Computed values

According to rSCAN, HfO8Si2Sn [I-4m2, no. 119] (remark: doubtful: it includes the strain energy of another functional's geometry) has a formation energy of -2.86 eV atom⁻¹.
At the GGA-PBEsol level, ordered Zr0.25Ti0.75O2 [Cm, no. 8] (remark: doubtful: it includes the strain energy of another functional's geometry) shows a formation energy of -3.18 eV atom⁻¹.
At the optB88-vdW level, CuIrSc4Zn2 [R-3m, no. 166] (remark: doubtful: it includes the strain energy of another functional's geometry) shows a formation energy of -0.59 eV atom⁻¹.
According to r2SCAN meta-GGA, C4Hf3Nb3 [P3m1, no. 156] has a formation energy of -0.69 eV atom⁻¹.
At the r2SCAN meta-GGA level, paraelectric LiNbO3 [R-3c] (remark: doubtful: it includes the strain energy of another functional's geometry) shows a formation energy of -2.68 eV atom⁻¹. In the lab, LiNbO3 (hexagonal, R3c) shows a formation enthalpy of -1365.2 kJ/mol, or -2.8299 eV/atom (298 K).
According to r2SCAN meta-GGA, Cs3F5Ni [P4/mbm, no. 127] has a formation energy of -2.63 eV atom⁻¹.
According to GGA-PBEsol, monopotassium sulfate [P21/c, no. 14] has a formation energy of -1.67 eV atom⁻¹. When KHSO4 (Pbca) is measured, the formation enthalpy is -1160.6 kJ/mol (298.15 K).
According to GGA-PBE, La2ScTaO7 [Cmmm] (remark: doubtful: it includes the strain energy of another functional's geometry) has a formation energy of -3.15 eV atom⁻¹.
At the GGA-PBEsol level, O9Pb3SnTi2 [Cm, no. 8] shows a formation energy of -2.10 eV atom⁻¹.
At the GGA-PBEsol level, ordered Sc0.5Al0.5N [P-3m1, no. 164] (remark: doubtful: it includes the strain energy of another functional's geometry) shows a formation energy of -1.68 eV atom⁻¹.
According to vdW-DF-C09, OSSr2 [P4/mmm, no. 123] has a formation energy of -2.58 eV atom⁻¹.
At the GGA-PBEsol level, LiCaIn2 [F-43m] shows a formation energy of -0.31 eV atom⁻¹.
At the WC level, Co3Mn [P-6m2, no. 187] (remark: doubtful: it includes the strain energy of another functional's geometry) shows a formation energy of 0.05 eV atom⁻¹.
At the revPBE level, La2LuO6Sc [P3m1, no. 156] (remark: doubtful: it includes the strain energy of another functional's geometry) shows a formation energy of -3.29 eV atom⁻¹.
According to PET-OMAD-S+D3(BJ) (machine-learned potential), Al2B3GaN6 [Amm2, no. 38] has a formation energy of -0.33 eV atom⁻¹.
According to DFT-LDA, SrSi2 [R-3m] (remark: doubtful: it includes the strain energy of another functional's geometry) has a formation energy of -0.41 eV atom⁻¹. In the lab, SrSi2 (I41/amd) shows a formation enthalpy of -120.9 kJ/mol (298 K, Knudsen effusion mass spectrometry and weight loss).